{"compound": "monoclinic titanium trisulphide", "space_group": "P21/m", "observed": "a = 4.948, b = 3.379, c = 8.748 Å (single crystal, single-crystal X-ray diffraction, on the paper's own axes)", "method": "r2SCAN+D3(BJ)", "lattice constant a [Å]": 4.977, "lattice constant b [Å]": 3.398, "lattice constant c [Å]": 8.780}
{"compound": "hexagonal LaNiZn", "space_group": "P-62m", "observed": "a = 7.285, c = 3.938 Å (single crystal, single-crystal diffraction)", "method": "PBEsol", "lattice constant a [Å]": 7.107, "lattice constant c [Å]": 3.897, "density [g/cm³]": 7.684, "mean distance to the nearest neighbour [Å]": 2.716, "shortest distance between two atoms [Å]": 2.534}
{"compound": "trigonal Ga2InN3", "space_group": "P3m1", "system": "Mg on the In site, on 1 of 4 sublattice sites", "method": "PBEsol", "lattice constant a [Å]": 3.257, "lattice constant c [Å]": 8.135, "mean distance from the doped site to its 4 nearest neighbours [Å]": 2.037, "change in volume per atom [%]": -1.948}
{"compound": "In2AlP3", "space_group": "P3m1", "method": "PBE", "lattice constant a [Å]": 4.102, "lattice constant c [Å]": 10.08}
{"compound": "monoclinic TaNbMo4P6", "space_group": "Cm", "system": "Sb on the P site (site 2 of 3), on 1 of 12 sublattice sites", "method": "r2SCAN", "lattice constant a [Å]": 11.43, "lattice constant b [Å]": 6.509, "lattice constant c [Å]": 5.715, "mean distance from the doped site to its 6 nearest neighbours [Å]": 2.656, "change in volume per atom [%]": 2.958}
{"compound": "trigonal TiSnS4", "space_group": "P-3m1", "method": "PBE+D3(BJ)", "lattice constant a [Å]": 3.531, "lattice constant c [Å]": 11.32}
{"compound": "tetragonal trivanadium silicide", "space_group": "P42/mmc", "system": "Ta on the vanadium site (next to 4 Si and 10 V), 16.7% Ta doping, +1.5% biaxial strain in the (001) plane", "method": "PBEsol", "lattice constant a [Å]": 4.721, "lattice constant c [Å]": 4.742, "mean distance from the doped site to its 14 nearest neighbours [Å]": 2.760, "change in volume per atom [%]": 3.611}
{"compound": "orthorhombic antimony selenide iodide", "space_group": "Pnma", "system": "Te on the I site, doped with 25% tellurium", "method": "PBE+D3(BJ)", "lattice constant a [Å]": 8.630, "lattice constant b [Å]": 4.009, "lattice constant c [Å]": 10.42, "mean distance from the doped site to its 2 nearest neighbours [Å]": 2.952, "change in volume per atom [%]": -2.189}
{"compound": "chi-WCo3", "system": "Zr on the W site, on 1 of 6 sublattice sites", "method": "PBE", "lattice constant a [Å]": 5.132, "lattice constant c [Å]": 4.124, "mean distance from the doped site to its 12 nearest neighbours [Å]": 2.615, "change in volume per atom [%]": 1.724}
{"compound": "2H-carborundum", "observed": "a = 3.076, c = 5.048 Å (wurtzite, 298 K), density 3.2 g/cm³ (2H wurtzite, single crystal, X-ray density, X-ray diffraction)", "method": "PBE", "lattice constant a [Å]": 3.092, "lattice constant c [Å]": 5.074, "density [g/cm³]": 3.170, "mean distance to the nearest neighbour [Å]": 1.893, "shortest distance between two atoms other than H [Å]": 1.893}
{"compound": "trigonal Al6As2PSb3", "space_group": "P31m", "method": "PBEsol", "lattice constant a [Å]": 7.176, "lattice constant c [Å]": 6.839}
{"compound": "Ga2Al2PAs3", "space_group": "P-4m2", "system": "C substituting for P, 1 in 4", "method": "r2SCAN", "lattice constant a [Å]": 3.921, "lattice constant c [Å]": 11.16, "mean distance from the doped site to its 4 nearest neighbours [Å]": 2.015, "change in volume per atom [%]": -3.412}
{"compound": "trigonal Ti2CrN3", "space_group": "P-3m1", "system": "Nb on the Cr site, on 1 of 4 sublattice sites", "method": "PBEsol", "lattice constant a [Å]": 2.970, "lattice constant c [Å]": 7.230, "mean distance from the doped site to its 6 nearest neighbours [Å]": 2.120, "change in volume per atom [%]": 2.425}
{"compound": "trigonal SnSi5C6", "space_group": "P3m1", "method": "PBE", "lattice constant a [Å]": 3.182, "lattice constant c [Å]": 15.70}
{"compound": "tetragonal Mg5ZnSe6", "space_group": "P4/mmm", "system": "In on the Zn site, on 1 of 4 sublattice sites", "method": "PBEsol", "lattice constant a [Å]": 3.843, "lattice constant c [Å]": 16.39, "mean distance from the doped site to its 6 nearest neighbours [Å]": 2.807, "change in volume per atom [%]": 1.304}
{"compound": "cubic AgPdAl2", "space_group": "Fm-3m", "system": "Si on the Al site, doped with 6.25% silicon", "method": "PBE", "lattice constant a [Å]": 6.274, "mean distance from the doped site to its 8 nearest neighbours [Å]": 2.728, "change in volume per atom [%]": 0.221}
{"compound": "W2SeTe3", "system": "sheet", "method": "PBEsol", "lattice constant a [Å]": 3.391, "lattice constant b [Å]": 6.095, "mean distance to the nearest neighbour [Å]": 2.674, "height between the outermost atoms [Å]": 4.166, "mean distance from W to its 8 nearest neighbours [Å]": 2.733}
{"compound": "FeCo2Si", "space_group": "Fm-3m", "observed": "a = 5.64 Å (Heusler)", "method": "PBEsol", "lattice constant a [Å]": 5.545}
{"compound": "orthorhombic TiSi2O6", "space_group": "C222", "system": "Sb on the Ti site, on 1 of 4 sublattice sites", "method": "PBE", "lattice constant a [Å]": 5.195, "lattice constant b [Å]": 9.551, "lattice constant c [Å]": 5.878, "mean distance from the doped site to its 4 nearest neighbours [Å]": 2.001, "change in volume per atom [%]": 1.338}
{"compound": "w-boron monoarsenide", "system": "P on the As site, on 1 of 18 sublattice sites", "method": "PBE", "lattice constant a [Å]": 3.378, "lattice constant c [Å]": 5.591, "mean distance from the doped site to its 4 nearest neighbours [Å]": 1.996, "change in volume per atom [%]": -0.943}
{"compound": "orthorhombic ordered GeS0.5Se0.5", "space_group": "Pmc21", "method": "rVV10", "lattice constant a [Å]": 3.832, "lattice constant b [Å]": 4.480, "lattice constant c [Å]": 11.00, "density [g/cm³]": 4.508, "mean distance to the nearest neighbour [Å]": 2.514, "mean spacing of the layers [Å]": 5.499}
{"compound": "orthorhombic PdTa2Se5", "space_group": "Cmcm", "method": "PBE+D3(BJ)", "lattice constant a [Å]": 3.495, "lattice constant b [Å]": 12.85, "lattice constant c [Å]": 15.75, "density [g/cm³]": 8.109, "mean distance to the nearest neighbour [Å]": 2.552, "mean spacing of the layers [Å]": 6.423}
{"compound": "W2MoVS8", "space_group": "Pmm2", "system": "Re substituting for W (site 1 of 2), 1 in 4", "method": "PBE+D3(BJ)", "lattice constant a [Å]": 3.137, "lattice constant b [Å]": 11.73, "lattice constant c [Å]": 5.439, "mean distance from the doped site to its 6 nearest neighbours [Å]": 2.395, "change in volume per atom [%]": -2.049}
{"compound": "monoclinic Ag2CeYSe4", "space_group": "C2/m", "method": "PBEsol", "lattice constant a [Å]": 12.54, "lattice constant b [Å]": 4.198, "lattice constant c [Å]": 7.259}
{"compound": "CaGa2", "space_group": "P63/mmc", "observed": "a = 4.471, c = 7.392 Å (Guinier powder XRD)", "method": "PBE", "lattice constant a [Å]": 4.520, "lattice constant c [Å]": 7.381, "density [g/cm³]": 4.566, "mean distance to the nearest neighbour [Å]": 2.799, "shortest distance between two atoms [Å]": 2.688}
{"compound": "keatite (SiO2)", "space_group": "P43212", "observed": "a = 7.46, c = 8.61 Å (keatite); SiO2 (amorphous, quartz glass): density 2210 kg/m³ (293 K)", "method": "PBEsol", "lattice constant a [Å]": 7.556, "lattice constant c [Å]": 9.181, "density [g/cm³]": 2.284, "mean distance to the nearest neighbour [Å]": 1.624, "shortest distance between two atoms [Å]": 1.621}
{"compound": "rock salt sodium iodide", "observed": "a = 6.475 Å (rock salt), density 3.667 g/cm³ (cubic, 298 K)", "method": "PBEsol", "lattice constant a [Å]": 6.392, "density [g/cm³]": 3.812, "mean distance to the nearest neighbour [Å]": 3.196, "shortest distance between two atoms [Å]": 3.196}
{"compound": "monoclinic zirconium trialuminide", "space_group": "C2/m", "method": "r2SCAN", "lattice constant a [Å]": 5.650, "lattice constant b [Å]": 5.652, "lattice constant c [Å]": 9.069}
{"compound": "trigonal CoAgCu", "space_group": "P3m1", "system": "Fe on the Co site, on 1 of 9 sublattice sites", "method": "PBEsol", "remark": "not the ground state", "lattice constant a [Å]": 2.640, "lattice constant c [Å]": 6.476, "mean distance from the doped site to its 12 nearest neighbours [Å]": 2.640, "change in volume per atom [%]": 0.312}
{"compound": "AlPb2TaO6", "space_group": "Pmm2", "system": "F substituting for O (site 4 of 5), 16.7% F", "method": "r2SCAN", "lattice constant a [Å]": 4.120, "lattice constant b [Å]": 7.737, "lattice constant c [Å]": 3.962, "mean distance from the doped site to its 2 nearest neighbours [Å]": 2.060, "change in volume per atom [%]": 3.082}
{"compound": "tetragonal Fe5Co4Pt", "space_group": "P4/mmm", "system": "Ni on the Co site (13-fold site), doped with 12.5% nickel", "method": "PBEsol", "lattice constant a [Å]": 2.736, "lattice constant c [Å]": 15.31, "mean distance from the doped site to its 13 nearest neighbours [Å]": 2.570, "change in volume per atom [%]": 0.138}
{"compound": "tetragonal lead zirconate titanate 50/50", "space_group": "P4mm", "system": "P on the O site (next to 1 Zr), doped with 16.7% phosphorus", "method": "PBE", "lattice constant a [Å]": 5.553, "lattice constant c [Å]": 5.500, "mean distance from the doped site to its nearest neighbour [Å]": 2.575, "change in volume per atom [%]": 18.92}